formula, space group, system, observed, theory, remark, result
BeCuSe₂, I4̄2d, uniaxially strained by -1% along [110], -, DFT (r2SCAN), -, cell length a 5.335 Å; c lattice constant 10.49 Å; volumetric mass density 5.129 g/cm³; average nearest-neighbor distance 2.264 Å; shortest Cu–neighbor distance in the first coordination shell 2.368 Å; maximum first-shell bond length around copper 2.369 Å
TiPd₃TeSe₇, Cm, -, -, mBEEF, -, density of states within about 0.4 eV of the Fermi energy 0.323 states/eV per atom
Ca2Pd2Zn, Immm, -, -, DFT-PBEsol, -, Debye temperature derived from elastic moduli 277.0 K
In₂TlHg₃Y₃Mg₃, Imm2, -, -, DFT (r2SCAN), -, cell length a 5.123 Å; unit-cell parameter b 15.32 Å; c lattice constant 7.256 Å; volumetric mass density 8.022 g/cm³; average nearest-neighbor distance 3.106 Å; shortest Mg–neighbor distance in the first coordination shell 3.084 Å
ordered CdSe₀.₁₂₅Te₀.₈₇₅, Pmm2, -, -, MACE-MPA-0 (machine-learned potential), -, V/N 35.9 A^3/atom
NiTe₅, Cmmm, -, -, DFT-PBEsol, -, formation enthalpy -0.02 eV/atom
AgRhMg₅, P4/mmm, -, -, HSE12s, -, minimum optical phonon frequency ω_min at the Γ point (imaginary modes negative) 74.72 1/cm
K2CdTiO4, I-4, +3.38% shear strain between [001] and [110], -, hybrid DFT (HSE06), doubtful: it relaxed to a cell whose proportions differ from the given one's by over 8%, electron band mass 0.65 m_e
AlH2Br, C2/m, -, -, rev-vdW-DF2, doubtful: it relaxed to a cell whose proportions differ from the given one's by over 8%, V/N 20.2 A^3/atom
TaS2, -, "sheet, +1.2% uniaxial strain in its plane, at right angles to a shortest lattice vector", -, DFT (LDA), -, density of states within about 0.2 eV of the Fermi energy 0.811 states/eV per atom
Co₃FeGe, Cmcm, -, -, DFT (r2SCAN), -, V/N 11.5 A^3/atom
CuLu₃SiSe₇, P6₃, at the lattice parameters of La₃CuSiSe₇, -, N12, -, calculated Eg (direct) 1.874 eV
IrTiSi, Pnma, -, -, PET-MAD-S 1.6 (machine-learned potential), -, V/N 14.5 A^3/atom
SrAg3Al2, P6/mmm, +1.5% uniaxial strain along [0001], -, DFT-PBEsol, -, density of states within about 0.2 eV of the Fermi energy 0.469 states/eV per atom; strain-induced change in total energy 1.656 meV per atom; stress along the uniaxial loading direction (positive for tension) 1.631 GPa
K3SiCl7, P4/mbm, -, -, HSE06@PBE, -, calculated Eg (direct) 4.786 eV
InTi₅, Cmmm, -, -, PET-MAD-S 1.6 (machine-learned potential), -, minimum optical phonon frequency ω_min at the Γ point (imaginary modes negative) 138.6 1/cm
Nb5Sn, Cmmm, -, -, DFT-PBEsol, -, minimum optical phonon frequency ω_min at the Γ point (imaginary modes negative) 89.72 1/cm
V3As2, P4/m, -3% biaxial strain in the (110) plane, unstrained V3As2 (P4/m): volume 14.78 Å³/atom (diffraction), DFT-PBEsol, -, V/N 13.6 A^3/atom
InYAl2N4, P3m1, -, -, DFT-PBEsol, -, minimum optical phonon frequency ω_min at the Γ point (imaginary modes negative) 52.33 1/cm; one-third of the trace of the high-frequency dielectric tensor 6.373; orientationally averaged refractive index in the long-wavelength limit 2.524
CH₇N₇O₄, Pc, (001)-plane biaxial strain: +0.75%, "unstrained CH7N7O4 (Pc): volume 9.59 Å³/atom (293 K, diffraction)", rVV10, -, V/N 9.1 A^3/atom
MgCdZn3Se5, Imm2, -, -, hybrid DFT (HSE06), -, formation enthalpy -0.94 eV/atom
ordered Si₀.₅Ge₀.₅O₂, I4̄, "[100], [001] shear strain component = +5.4%", -, hybrid DFT (HSE06), -, calculated Eg (direct) 6.807 eV; strain-induced change in total energy 3.548 meV per atom; shear stress 1.391 GPa
Ag₂Cu₃Pt₄, Imm2, at the lattice parameters of Rh₄Cu₃Ag₂, -, mBEEF, -, calculated VBM–CBM gap 0.00 eV
LiNbFeSn, F-43m, -, -, PET-OMat-S (machine-learned potential), -, V/N 14.6 A^3/atom
Al₂Cd₂Y, I4/mmm, -, -, DFT-PBEsol, -, density of states within about 0.2 eV of the Fermi energy 0.243 states/eV per atom
In₂Al₂NPAs₂, Amm2, -, -, hybrid DFT (HSE06), doubtful: it includes the strain energy of another functional's geometry, formation enthalpy -0.38 eV/atom
Al3GaO4, C2, -1% biaxial strain in the (001) plane, -, vdW-DF3-opt2, doubtful, hole conductivity effective mass (directional harmonic mean) 1.130 m_e
HNiOF, R3m, spins parallel, -, sX-LDA, -, largest local spin magnetic moment μ_spin 1.808 μB
C₈H₁₄O₄, P1, (010)-plane biaxial strain: -1%, -, rVV10, -, strain-induced change in total energy 0.125 meV per atom; mean in-plane stress (negative in compression) -0.277 GPa
CuCo₄Ta, F4̄3m, +4.5% biaxial (001) strain at constant perpendicular cell length, -, DFT (r2SCAN), doubtful, total magnetic moment per atom 0.96 μB/atom
V4FeSe4, I4/m, on the lattice of V4FeS4, -, DFT (r2SCAN), -, average nearest-neighbor distance 2.374 Å; mean Se-site bond distance (CN = 6) 2.444 Å
Cu₄O₃, I4₁/amd, -, -, WC, doubtful: it includes the strain energy of another functional's geometry, formation enthalpy -0.49 eV/atom